First-principles data

Compound; Space group; System; Functional; Remark; Maximum zone-center phonon frequency (no LO-TO splitting) [cm⁻¹]; lab value
AlCu₂InO₄; P-3m1; -2.4% biaxial strain in the (0001) plane; MACE-MPA-0+D3(BJ) (machine-learned potential); without LO-TO splitting; 741; -
NiO; P4₂/mmc; -1% uniaxial strain along [100]; DFT-LDA; without LO-TO splitting; 693; unstrained NiO (R-3m): highest zone-centre phonon = 398.6 cm⁻¹ (295 K, infrared reflectivity)
Ge₂SSe; R-3m; -; rev-vdW-DF2; without LO-TO splitting; 191; -
GeSiO₄; Cmmm; +1.6% biaxial strain in the (001) plane; GGA-PBEsol; without LO-TO splitting; 842; -